{"formula": "triclinic Cd2SnSe3S", "sg": "P1, #1", "xc": "HSE", "volume [Å³/atom]": 28.5}
{"formula": "CsVO3", "sg": "Pbcm", "case": "(010) surface, 18.2 Å film", "xc": "PET-OMat-S+D3(BJ) (machine-learned potential)", "surface energy [J/m2]": 0.25}
{"formula": "orthorhombic In3GaP3As", "sg": "Amm2, #38", "case": "Ti_Ga defect, 1 in 4", "xc": "r2SCAN+D3(BJ)-ATM", "computed widest gap near the Fermi level [eV]": 0.517, "computed gap between filled and empty levels [eV]": 0.378}
{"formula": "HfO2", "sg": "Pbcn", "case": "(010) surface, 11.4 Å film", "xc": "LDA", "ionization energy [eV]": 7.10}
{"formula": "monoclinic Ru3PtPd2Si3", "sg": "Pm, #6", "case": "Pb_Pt defect, 1 in 4", "xc": "GGA-PBEsol", "density of states within about 0.4 eV of the Fermi level [states/eV per atom]": 0.708}
{"formula": "tetragonal SnPb", "sg": "I-4m2, #119", "xc": "PET-MAD-S 1.6 (machine-learned potential)", "volume [Å³/atom]": 30.3}
{"formula": "monoclinic In5GaP6", "sg": "C2, #5", "case": "neutral V_P defect (site 1 of 3), 36-atom cell, from the pure elements", "xc": "r²SCAN", "formation energy [eV]": 2.85}
{"formula": "chalcopyrite ZnGeP2", "sg": "I-42d", "case": "Cd substituting for Ge, 1 in 8", "xc": "rev-vdW-DF2", "computed widest gap near the Fermi level [eV]": 0.791, "computed gap between filled and empty levels [eV]": 0.000, "experiment": "undoped ZnGeP2 (I-42d): band gap 2.0 eV (single crystal, absorption edge and electroreflectance)"}